* Cs2Cd2I5Br (I4/mmm): MACE-MPA-0 (machine-learned potential) volume 43 Å³ per atom
* PtS2 (P-3m1): PBE+D3(BJ) volume 17 Å³ per atom; vs lab value: volume 18.26 Å³/atom (diffraction)